Computed values

intermetallic Fe5Co in P-3m1, trigonal, (11-20) surface, 7.9 Å film by PBEsol => surface energy 2.83 J/m²
lutetium scandium oxide LuScO2 in R-3m, rhombohedral, (11-20) surface, 6.9 Å film by MS-B86bl (remark: doubtful: it includes the strain energy of another functional's geometry) => surface energy 0.99 J/m²
intermetallic Y2ZnAl in Amm2, orthorhombic by r²SCAN+SOC => density of states within about 0.4 eV of the Fermi level 0.882 states/eV per atom
BaMgS2, (001) film, about 9 Å thick (on the ordered crystal's own axes), with Pb for the outermost Ba by r²SCAN => electron affinity 3.60 eV
Y2MnGa3 in P63/mmc, (10-10) surface, 9.5 Å film by PBEsol => surface energy 1.28 J/m²
tantalum nitride Ta4N5 in I4/m, tetragonal, substitutional yttrium on the tantalum site, 1 in 16 by r²SCAN (remark: doubtful) => substitution energy -0.43 eV
Ba2ScPd4Sb3 in P-4m2, neutral Pd vacancy (site 2 of 3), 30-atom cell by PBEsol => density of states within about 0.4 eV of the Fermi level 0.561 states/eV per atom
hafnium zirconium nitride Hf3Zr5N8 in R-3m, rhombohedral, substitutional fluorine on the nitrogen site (next to 3 Hf and 3 Zr), 1 in 16 by r²SCAN => substitution energy 0.76 eV
barium strontium tantalum oxide Ba3SrTa2O9 in P-3m1, trigonal, substitutional cesium on the barium site (12-fold site), 11.1% Cs by SOGGA => net spin moment of the cell 0.998 μB, largest spin moment on one atom 0.093 μB
intermetallic Ta4Nb5 in P-3m1, trigonal, (10-10) surface, 4.0 Å film by PBEsol => density of states within about 0.2 eV of the Fermi level 1.682 states/eV per atom
yttrium scandium nitride YScN2 in I41/amd, tetragonal, (001) surface, 13.9 Å film by HISS => ionization potential 4.03 eV
Mo3TeSSe4 in Cm, monoclinic by r²SCAN+D3(BJ) (remark: doubtful) => mean electron mass 0.63 electron masses
Sc6Ru5Ge in Immm, neutral Sc-on-Ru antisite (site 2 of 3), 24-atom cell by HSE06 => density of states within about 0.4 eV of the Fermi level 0.342 states/eV per atom
In4AlN2As3 in R3m, rhombohedral, (11-20) surface, 5.9 Å film by PBEsol => electron affinity 4.58 eV
MgZn4Se5 in I-4, (100) surface, 4.5 Å film by HSEsol => electron affinity 3.61 eV
ScNbO4 (scandium orthoniobate) in Pnc2, orthorhombic, substitutional tantalum on the niobium site, 1 in 8 by r²SCAN+rVV10 => theoretical widest gap near the Fermi level 3.809 eV, theoretical gap between filled and empty levels 3.809 eV [experiment: undoped ScNbO4 (monoclinic wolframite-type, P2/c): band gap 4.8 eV (powder, UV-vis diffuse reflectance)]
Cd6S5Se in P1, triclinic, substitutional arsenic on the sulfur site (site 2 of 3), 1 in 15 by MACE-MPA-0 (machine-learned potential) => substitution energy 1.41 eV
scandium niobium silicide ScNb2Si2 in P4/mbm, tetragonal, (100) surface, 10.3 Å film by r²SCAN => work function 3.83 eV
HfAl2Ga in F222 by MACE-MPA-0 (machine-learned potential) => volume 16.8 Å³ per atom
calcium scandium antimonide CaScSb in I4/mmm, tetragonal, (100) surface, 6.7 Å film by vdW-DF-cx => work function 2.62 eV
intermetallic MnAu3 in I4/mmm, tetragonal by HSE06 => density of states within about 0.2 eV of the Fermi level 0.287 states/eV per atom, spin polarisation near the Fermi level -16.98 %, largest spin moment on one atom 4.518 μB
CuGePSe in R3m, neutral P-on-Se antisite, 28-atom cell, from the pure elements by PET-OMat-S (machine-learned potential) => defect formation energy 0.61 eV
intermetallic MnPt4Fe2Co3 in P2/m, monoclinic by PBEsol => volume 12.9 Å³ per atom
Mg6VZnO8 in P4/mmm, neutral O vacancy (next to 5 Mg and 1 Zn), 32-atom cell, from the pure elements by r²SCAN+D3(BJ)-ATM => defect formation energy 6.61 eV